Simulation summary

According to r²SCAN, orthorhombic Ag2SbOF5 [Imm2, No. 44] (remark: doubtful) has a hole mass (harmonic mean over directions) of 8.910 m_e.
According to HSEsol, hexagonal Zr3Li3Cu2 [P-62m, No. 189] has a density of states within about 0.2 eV of the Fermi level of 0.569 states/eV per atom.
At the PET-OMat-S (machine-learned potential) level, monoclinic La4PAsSb2 [P2/m, No. 10] shows a volume of 31.7 Å³ per atom.
According to PBEsol, orthorhombic AgAuCuSbS4 [P222, No. 16] (remark: without LO-TO splitting) has a highest zone-center phonon frequency of 355 cm⁻¹.
According to HSE06, LiGaGe [F-43m] (on the lattice of LiAlGe) has a computed band gap of 0.43 eV.
At the PET-OMAD-S (machine-learned potential) level, hexagonal CsAgTe [P-6m2, No. 187] shows a bulk modulus of 25 GPa.
At the WC level, cubic magnesium hexafluorogermanate [Fm-3m, No. 225] (remark: doubtful) shows a hole mass (harmonic mean over directions) of 2.717 m_e.
At the MACE-MPA-0 (machine-learned potential) level, Mg6NiPtPd4 [I4/mmm] (+1.6% uniaxial strain along [001], other dimensions held) (remark: doubtful: it relaxed to a cell whose proportions differ from the given one's by over 8%) shows a lowest optical phonon at the zone centre (negative if imaginary) of 71.43 cm⁻¹.
According to r²SCAN, monoclinic Sr2PdPtBi2 [Pc, No. 7] has a density of states within about 0.4 eV of the Fermi level of 0.416 states/eV per atom.
At the BEEF-vdW level, cubic FeIr7 [Fm-3m, No. 225] (pressurized to 15 GPa) (remark: not the ground state) shows a density of states within about 0.2 eV of the Fermi level of 0.984 states/eV per atom, a spin polarisation near the Fermi level of 19.80 % and a largest spin moment on one atom of 2.944 μB.
According to r²SCAN, rhombohedral ScCu3AuSn [R3m, No. 160] has a volume of 16.0 Å³ per atom.
According to HSE06+D3, rhombohedral lithium zirconium chloride [R-3, No. 148] (remark: without LO-TO splitting) has a highest zone-center phonon frequency of 353 cm⁻¹.
According to HSEsol, cubic GdFe2 [Fd-3m, No. 227] (remark: not the ground state) has a net magnetic moment of 3.75 μB per atom. Experiment gives it a saturation moment per atom of 1.2 μB (C15 Laves (MgCu2 type)).
According to SOGGA, BSi2As [I-42d] (+0.5% biaxial strain in the (100) plane) (remark: without LO-TO splitting) has a highest zone-center phonon frequency of 748 cm⁻¹.
At the GFN1-xTB (tight binding) level, zinc-blende aluminum phosphide [F-43m, No. 216] ((110) biaxial strain, ε = -1%) shows a volume of 21.2 Å³ per atom.
At the PBEsol level, trigonal GaAl3As2Sb2 [P3m1, No. 156] (remark: without LO-TO splitting) shows a highest zone-center phonon frequency of 357 cm⁻¹.
At the PBEsol level, orthorhombic Ga4P2AsSb [Pmm2, No. 25] shows a shear modulus (Hill average) of 43.38 GPa, a Young's modulus (Hill average) of 108.0 GPa, a Poisson's ratio (Hill average) of 0.245, a Vickers hardness (empirical estimate) of 6.551 GPa, a longitudinal speed of sound in a polycrystal of 5.107 km/s and a transverse speed of sound in a polycrystal of 2.967 km/s.
According to r²SCAN, tetragonal CdSb2 [I4122, No. 98] (remark: without LO-TO splitting) has a highest zone-center phonon frequency of 179 cm⁻¹.
According to PET-OMat-S (machine-learned potential), tetragonal Mg2SeTe [I-42d, No. 122] ((100) biaxial strain, ε = -0.75%) has an energy relative to the unstrained cell of 0.375 meV/atom and a mean in-plane stress, positive in tension of -0.279 GPa.
According to rVV10, triclinic SbCl2Br [P1, No. 1] (remark: without LO-TO splitting) has a highest zone-center phonon frequency of 267 cm⁻¹.
According to HSE06, tetragonal YSc2Al2N5 [I4/mmm, No. 139] has a computed band gap of 1.11 eV.
At the HISS+SOC level, rhombohedral InGa3AlSb5 [R3m, No. 160] shows a computed band gap of 0.46 eV.
According to PBE0, monoclinic gallium oxide has a computed band gap of 4.90 eV. When it is measured, the band gap is 4.6 eV (beta, monoclinic, powder, 300 K, diffuse reflectance).
According to LDA, tetragonal Hf3Nb5Ru4 [I4/mmm, No. 139] (remark: doubtful: it includes the strain energy of another functional's geometry) has a formation energy of -0.23 eV per atom.